With r2SCAN+U, we obtain for Cr2GeTeO8 (Cmmm, no. 65) a magnetic moment per atom of 0.00 Bohr magnetons per atom. With HSE06, we obtain for Cs2PbO2 (P-1, no. 2) a theoretical band-gap energy of 2.70 eV. Calculations on BaTaO3 (Pm-3m, no. 221) (temperature: 300) with Boltzmann equation in PET-MAD, on a structure that the potential relaxed and DFT didn't yield an average lattice thermal conductivity at 300 K from the Boltzmann transport equation with a machine-learned potential of 18.41 W/mK, a lattice contribution to the thermal conductivity at 300 K, maximum over all directions (Boltzmann transport, machine-learnt potential) of 18.41 W/mK, a min. principal κL (300 K, BTE, MLIP) of 18.41 W/mK, a κph anisotropy ratio (max/min, 300 K, MLFF + BTE) of 1.00, a κL,avg (300 K, isotopically pure, BTE, MLIP) of 18.52 W/mK and a mean relative phonon linewidth at 300 K (BTE, machine-learning potential) of 0.83 %. With HSE06, we obtain for LaInO3 (P6_3cm, no. 185) a theoretical band-gap energy of 3.64 eV. Calculations on Ca4TiSn3Si4O20 (P-1, no. 2) with PBE0, of the electrons alone, at long wavelengths yield a double refraction of 0.050 and a refr. index of 1.795. With r2SCAN, we obtain for Ga3Ge (Fm-3m, no. 225) a spin polarization of the current (negative for minority spin) of 0.00 %, a lowest Drude plasma frequency in any crystal direction of 11.92 eV, a highest Drude plasma frequency along any direction of 11.92 eV, a ρλ figure of merit of 5.7 10⁻¹⁶ Ω m², a (ρλ)_min (best transport axis) of 5.7 10⁻¹⁶ Ω m² and a resistivity times electron mean free path along the axis where the product is largest of 5.7 10⁻¹⁶ Ω m². Calculations on CsCuAu2S2 (C2/m) with r2SCAN+rVV10 yield a magnetic moment per atom of 0.00 Bohr magnetons per atom. Calculations on Na2AuAs (Cmcm, no. 63) with HSE06 yield a theoretical band-gap energy of 0.79 eV. Calculations on GaP with PBEsol, with HSE06's band energies yield an acoustic-phonon contribution to the hole resistivity, to the nearest 5% of 30 %, a momentum relaxation time τm for holes of 70 fs, a mobility of holes along the most favourable axis, computed using full matrix elements of 250 cm2/V·s, a magnitude of the Seebeck coefficient at a hole concentration of 10¹⁸ cm⁻³ in that model of 430 uV/K, a valence-band DOS mass m*_DOS based on HSE06 band energies of 0.88 m_0 and a hole weighted mobility μw (mobility × DOS mass^(3/2)) of 210 cm2/V·s. Calculations on Mg4GeSi (R-3m, no. 166) with HSE06 yield a maximum directional lattice thermal conductivity κ_lat at T = 300 K (BTE with HSE06 force constants) of 6.80 W/mK and a HSE06 gain in phonon thermal conductivity at 300 K on removing isotope scattering of 4.42 %. With HSE06, we obtain for BiMoO4 (Cmcm, no. 63) (remark: without scattering by electrons; metallic, and in good metals electrons carry most of the heat; the lattice part leaves out scattering by electrons, so may be too high) a lattice thermal conductivity along the a axis at 300 K from the Boltzmann transport equation with HSE06 of 5.04 W/mK, a BTE-calculated LTC along the b axis at 300 K using HSE06 of 1.78 W/mK, a κL along c at 300 K (HSE06, phonon BTE) of 2.99 W/mK, a directionally averaged lattice thermal conductivity κL of the isotopically pure crystal at 300 K from the HSE06 phonon BTE of 3.28 W/mK and a maximum directional lattice thermal conductivity κ_lat at T = 300 K (BTE with HSE06 force constants) of 5.04 W/mK. Calculations on the CuScSnS3 (010) surface (Cmc2_1, no. 36) with r2SCAN yield an IP of 4.64 eV. With r2SCAN+rVV10, we obtain for the NaFeAlH6 (0001) surface (P312, no. 149) (different surface termination, without spin polarization) (remark: may be polar) a γ_surf of 0.95 J/m2. With HSE06+D3, we obtain for LiAlTe2 (I-42d, no. 122) a magnetic moment per atom of 0.00 Bohr magnetons per atom. With r2SCAN, we obtain for the Sr2PtAs2 (20-1) surface (C2/m, no. 12) a work function φ of 3.13 eV. Calculations on the (101) surface of kesterite Ag2ZnGeS4 (I-4) with r2SCAN yield a γ_surf of 0.42 J/m2. With HSE06, we obtain for CaPbTi2O6 (Amm2) a ΔHf of -2.82 eV per atom. With r2SCAN, we obtain for Sc2TeO6 (P4_2/mnm, no. 136) (temperature: 300, grain: 20) a κL along c at 300 K (r2SCAN-BTE) of 18.80 W/mK. With r2SCAN, we obtain for the Cd2SeS (11-20) surface (R3m, no. 160) an IP of 6.07 eV. Calculations on Li5Ca3Ag2 (P4/mbm, no. 127) with r2SCAN yield a ΔHf of -0.11 eV per atom. With r2SCAN, we obtain for orthorhombic perovskite CaVO3 a lowest Drude plasma frequency in any crystal direction of 1.86 eV, a highest Drude plasma frequency along any direction of 2.55 eV, an ωp,a of 2.16 eV, a Drude plasma frequency for E ∥ b of 2.55 eV, a c-axis plasma energy ħω_p of 1.86 eV and a vF (rms) of 2.50 10⁵ m/s. With r2SCAN, we obtain for the CaZnBi2 (102) surface (P4/nmm, no. 129) a work function φ of 3.73 eV. Calculations on Hg2CdTe2S (Cmc21) (temperature: 300) with HSE06 yield a κL along c at 300 K (HSE06, phonon BTE) of 1.09 W/mK. With r2SCAN+rVV10, we obtain for the (110) surface of Ca7Sb3O2 (I4/mmm) a γ_surf of 0.72 J/m2. With r2SCAN+rVV10, we obtain for the Ga3AsTe2Se (310) surface (Cm, no. 8) a γ_surf of 0.60 J/m2. Calculations on ScTi9N10 (P-1, no. 2) with r2SCAN yield a magnetic moment per atom of 0.00 Bohr magnetons per atom. Calculations on NaCl with HSE06 yield a magnetic moment per atom of 0.00 Bohr magnetons per atom. With r2SCAN, we obtain for the MnFe2Ge3 (010) surface (Cmmm, no. 65) a γ_surf of 1.33 J/m2. With PBE0, we obtain for SrS (Pm-3m, no. 221) a theoretical Eg (direct) of 3.54 eV, a theoretical fundamental gap including spin–orbit effects of 3.41 eV, a density ρ of 4.10 g/cm³ and a ΔE vs. competing phases of 306 meV per atom. As measured, SrS (Fm-3m) has a band gap of 4.32 eV (an indirect gap, at an unstated temperature) and a density of 3.643 g/cm³. As measured, SrS (NaCl structure, Fm-3m) has a smallest direct gap of 4.83 eV (2 K, at X). With r2SCAN, we obtain for TiNbB2 (Amm2) an Allen-Dynes logarithmic average frequency ωln calculated with the r2SCAN functional of 39.6 meV and a r2SCAN-calculated λ × mean-squared phonon energy of 773 meV². Calculations on Ba3ZnTa2O9 (P-3m1) with Boltzmann equation in r2SCAN yield a Wigner coherence term as a fraction of the total lattice thermal conductivity at 300 K (r2SCAN, Boltzmann transport) of 9.93 %, a lattice thermal conductivity anisotropy ratio κ_max/κ_min at 300 K (BTE, r2SCAN) of 1.21, a smallest eigenvalue of the κL tensor at 300 K (r2SCAN-BTE) of 4.17 W/mK, a mean fractional phonon linewidth at T = 300 K from r²SCAN Boltzmann transport calculations of 1.91 % and a Tr(κL)/3 (r2SCAN, T = 300 K) of 4.75 W/mK. As measured, Ba3ZnTa2O9 (P-3m1) has a thermal conductivity of 3.9 W/(m K) (complex perovskite, ceramic). Calculations on Rb2Te3 (Pnma) with r2SCAN's bands fitted to HSE06's (with spin-orbit coupling) yield an energy gap Eg of the band structure used, at the HSE06+SOC level of 1.35 eV.